DFT results

## B2 AuY
PW91 results
N(E) within ~0.2 eV of E$_{F}$: 0.603 states/eV per atom
average Fermi velocity: 6.118 10⁵ m/s
free-carrier plasma energy averaged over all directions: 5.364 eV
ρ × λ (directional average): 11.95 10⁻¹⁶ Ω m²

## anti-rutile Ti$_{2}$N
r²SCAN results
lattice parameter a: 4.943 Å
c-axis lattice parameter: 3.028 Å
calculated density: 4.926 g/cm³
mean NN distance: 2.075 Å
expt.: a = 4.945, c = 3.034 Å (rutile), density = 4.913 g/cm³ (X-ray density)

## CuAu-ordered InGaP2 in P-4m2
GGA-PBEsol results
directionally averaged hole effective mass (harmonic mean): 0.160 m_0
shear modulus (VRH average): 40.48 GPa
VRH-averaged elastic modulus E: 102.9 GPa
highest zone-center phonon frequency of the computed cell: 340.4 cm^-1
mixing enthalpy with respect to F$\bar{4}$3m InP and F$\bar{4}$3m GaP: 24.39 meV atom⁻¹
ν$_{H}$: 0.271

## delta-Ni$_{2}$Al$_{3}$ in P$\bar{3}$m1
vdW-DF2 results
enthalpy of formation: -0.66 eV atom⁻¹
expt.: formation enthalpy = -282.6 kJ/mol (δ)

## 3C-SiC in F-43m, +2.4% uniaxial strain along [110], other dimensions held
GGA-PBEsol results
mean NN distance: 1.895 Å
minimum first-shell coordination distance d$_{min}$ of Si: 1.895 Å
longest Si–neighbour distance in the first coordination sphere: 1.915 Å

## VTa$_{2}$N$_{3}$ in P$\bar{6}$m2, in the unit cell of Ta$_{2}$NbN$_{3}$
DFT-LDA results
calculated band gap: 0.00 eV

## MgO
GW (G0W0@PBEsol) results
calculated minimum direct band gap: 7.236 eV
expt.: band gap = 7.8 eV (direct)

## RhAg$_{3}$ in Pm$\bar{3}$m
PET-OMAD-S (machine-learned potential) results
polycrystalline shear wave velocity: 1.775 km s⁻¹
Debye temperature from elastic constants: 238.0 K

## cubic perovskite TaKO$_{3}$, (001) biaxial strain, ε = -2.4%
GGA-PBE results
strain energy per atom: 24.29 meV atom⁻¹
direction-averaged in-plane stress σ$_{ip}$ (positive for tension): -13.16 GPa

## rock-salt SrTe in Fm-3m
GGA-PBEsol results
volume: 36.0 Å^3/atom

## ZnSe, (111) biaxial strain, ε = -2%
HSEsol results
calculated minimum direct band gap: 2.399 eV
expt.: unstrained ZnSe (zincblende, F-43m): band gap = 2.67 eV

## HgMgS$_{2}$ in P$\bar{4}$m2, uniaxial strain ∥ [001]: -2%
GGA-PBEsol results
calculated band gap: 1.06 eV

## α-alane (AlH$_{3}$)
HSE06@PBE results
calculated band gap: 3.63 eV
expt.: optical gap = 3.72 eV (powder, UV-vis diffuse reflectance absorption edge)

## WSi in Pm-3m
r²SCAN results
enthalpy of formation: 0.21 eV atom⁻¹

## MgBNi3 in Pm-3m
PET-OMAD-S (machine-learned potential) results
bulk modulus: 156 GPa

## rocksalt MgS in Fm$\bar{3}$m, (001) biaxial strain, ε = -1%
RPBE results
directionally averaged hole effective mass (harmonic mean): 0.514 m_0
strain energy per atom: 1.758 meV atom⁻¹
direction-averaged in-plane stress σ$_{ip}$ (positive for tension): -1.524 GPa

## AlGaP$_{2}$ in P3m1
GGA-PBEsol results
shear modulus (VRH average): 47.78 GPa
VRH-averaged elastic modulus E: 120.8 GPa
elastic constant C$_{11}$: 155.8 GPa
elastic constant C$_{12}$: 57.07 GPa
elastic constant C$_{13}$: 41.12 GPa

## Mg$_{2}$CaN$_{2}$ in P$\bar{3}$m1, (0001) biaxial strain, ε = -2.4%
GGA-PBEsol results
polycrystalline shear wave velocity: 5.143 km s⁻¹
Debye temperature from elastic constants: 728.7 K

## MgCdTe2 in P3m1
PBEsol+D3(BJ) results
volume: 32.4 Å^3/atom

## MoWGeSi in Pmm2
vdW-DF2 results
N(E) within ~0.2 eV of E$_{F}$: 0.429 states/eV per atom
average Fermi velocity: 3.727 10⁵ m/s

## Ti2AlC MAX phase in P63/mmc
r²SCAN results
volume: 13.9 Å^3/atom

## PbPdHf in F$\bar{4}$3m
GGA-PBEsol results
remark: doubtful
relative permittivity ε$_{r}$ (electronic contribution, averaged over directions): 21.92
directionally averaged long-wavelength refractive index: 4.682

## PtRhCu2 in I-4m2
GGA-PBEsol results
N(E) within ~0.2 eV of E$_{F}$: 1.287 states/eV per atom
average Fermi velocity: 1.947 10⁵ m/s
electron spin polarization in an energy window around E$_{F}$: -5.86 %
shear modulus (VRH average): 69.85 GPa
VRH-averaged elastic modulus E: 189.8 GPa
elastic constant C$_{11}$: 269.4 GPa

## cubic In$_{2}$ZnS$_{4}$
GGA-PBE results
CBM effective mass: 0.11 m_0